| Compound | Space group | Case | experimental value | Theory | Remark | Result |
|---|---|---|---|---|---|---|
| ordered InSe0.5S0.5 | P63mc, hexagonal | - | - | PBEsol+D3 | - | effective mass of electrons 0.09 mₑ |
| wurtzite LiF | P63mc | at 6 GPa | LiF (rock-salt, Fm-3m) at ambient pressure: density 2.6 g/cm³ | PBEsol | - | density 2.482 g/cm^3; average nearest-neighbor distance 1.848 Å; d_min(Li–any atom) 1.848 Å |
| MnFe | P4/mmm, tetragonal | +0.8% uniaxial strain parallel to [001] | - | PBEsol | doubtful | softest optical mode frequency at q = 0 (negative if unstable) 161.4 cm⁻¹ |
| ordered Sn0.5Ge0.5S | - | two-dimensional crystal, ΔL/L_0 = +1.5% along the in-plane direction orthogonal to a shortest lattice vector, other dimensions clamped | - | rev-vdW-DF2 | - | E_vac − E_VBM 5.10 eV |
| YAlSi2O7 | C2/m | on the lattice of YScSi2O7 | - | PBE | - | average nearest-neighbor distance 1.746 Å; mean bond length between the Al site and its 6 nearest neighbours 2.035 Å |
| iron monoaluminide | Pm-3m, cubic | - | density 5.56 g/cm³, a = 2.909 Å (CsCl type) | PBEsol | - | density 5.966 g/cm^3; average nearest-neighbor distance 2.465 Å; cell parameter a 2.846 Å; mean bond length between the Fe site and its 8 nearest neighbours 2.465 Å |
| Co2FeAl | P4/mmm, tetragonal | - | CoFe0.5Al0.5 (Pm-3m): ordered moment 2.68 μB (film, 10 nm, for Fe, 300 K, XMCD sum rules) | r²SCAN | - | average electron speed at the Fermi level 6.102 10⁵ m/s; highest spin moment of any atom 2.980 μB |
| Ga6AlP3As4 | R3m, rhombohedral | (0001)-plane biaxial strain: +2% | - | SevenNet-l3i5 (machine-learned potential) | - | atomic volume 23.1 Å3/atom |
| ordered InCl0.5Br0.5 | R-3m, rhombohedral | - | - | PBE | doubtful: it includes the strain energy of another functional's geometry | formation energy -0.78 eV/atom |
| MgSnS2 | P4/nmm, tetragonal | under an applied pressure of 2 GPa | - | optB88-vdW | - | computed band gap 0.60 eV |
| ScInGa2O6 | R3, rhombohedral | +1% uniaxial strain parallel to [1-100] | - | SevenNet-0 (machine-learned potential) | - | atomic volume 11.3 Å3/atom |
| TaWCN | Pmm2, orthorhombic | - | - | SevenNet-0 (machine-learned potential) | - | formation energy -0.31 eV/atom |
| Zr2Fe2AsI | R3m, rhombohedral | under an applied pressure of 2.5 GPa | - | GW (G0W0 from PBE) | - | computed band gap 0.39 eV |
| ordered Mg0.5Zn0.5O | R-3m, rhombohedral | +1.5% uniaxial strain parallel to [11-20] | - | PBEsol | - | atomic volume 9.6 Å3/atom |
| MgCd3Zn2O6 | P3m1, trigonal | P3m1-type order, 25% pairs of dissimilar atoms | - | PBE+D3(BJ) | doubtful: the gap is so narrow that the bands may be crossed or inverted | computed band gap 0.03 eV |
| HfZrTiSe6 | - | two-dimensional crystal, under an in-plane biaxial strain of -1.2% | - | vdW-DF-cx | doubtful | work function 5.38 eV |
| AgPdNi2Si4 | Pm, monoclinic | - | - | r²SCAN | doubtful: it includes the strain energy of another functional's geometry | formation energy -0.15 eV/atom |
| BiSb5Se3Te6 | - | two-dimensional crystal, +1.5% uniaxial strain along the shortest lattice vector | - | PBEsol | - | strain energy 1.317 meV atom⁻¹; σ_2D (uniaxial, tensile positive) 0.931 N/m |
| magnesium silicon nitride | P3m1, trigonal | - | MgSiN2 (wurtzite-derived orthorhombic, Pna21): highest zone-centre phonon 1026 cm⁻¹ (powder, Raman) | PBEsol | without LO-TO splitting | highest optical phonon frequency at Γ 1039 cm⁻¹ |
| A7 antimony | - | under an applied pressure of 4.5 GPa | - | PBEsol | doubtful | N(E) within ~0.2 eV of E_F 0.176 states/eV per atom |
| germanium | I4/mmm, tetragonal | - | Ge (4-coordinated, Fd-3m): bulk modulus 75 GPa | LDA | - | bulk modulus B 67 GPa |
| Al5GaP6 | P31m, trigonal | (0001)-plane biaxial strain: -0.8% | - | GFN1-xTB (tight binding) | without LO-TO splitting | highest optical phonon frequency at Γ 394 cm⁻¹ |
| Pd | Fm-3m | - | bulk modulus 193 GPa (fcc, 298 K, from elastic constants) | PBE | - | bulk modulus B 173 GPa |
| bismuth | I41/amd, tetragonal | - | Bi (R-3m): volume 35.38 Å³/atom (diffraction) | LDA | - | atomic volume 31.7 Å3/atom |
| Ba3HfZr2O9 | Cmmm, orthorhombic | - | - | r²SCAN | doubtful: it includes the strain energy of another functional's geometry | formation energy -3.66 eV/atom |
| RuPtNiSi6 | P3m1, trigonal | - | - | r2SCAN+rVV10 | - | formation energy -0.37 eV/atom |
| nickel disilicide | Fm-3m, cubic | - | volume 13.17 Å³/atom (diffraction) | GFN1-xTB (tight binding) | - | atomic volume 15.0 Å3/atom |
| Mo4TiN5 | R-3m, rhombohedral | - | - | PBEsol | - | density 8.590 g/cm^3; average nearest-neighbor distance 2.120 Å; cell parameter a 2.897 Å; cell parameter along the c axis 40.02 Å; mean bond length between the Mo site and its 6 nearest neighbours 2.163 Å |
| 2H-silicon | - | - | Si (Fd-3m): volume 20.02 Å³/atom (diffraction) | spline MEAM (force field) | - | atomic volume 20.1 Å3/atom |
| ordered SnSe0.5Te0.5 | P4/mmm, tetragonal | - | - | r²SCAN | - | computed band gap 0.00 eV |
| Ti2NbAl9 | C2/m, monoclinic | - | - | SCAN | doubtful: it includes the strain energy of another functional's geometry | formation energy -0.44 eV/atom |
| NaMn4O8 | R-3m, rhombohedral | - | - | PBEsol | - | atomic volume 12.2 Å3/atom |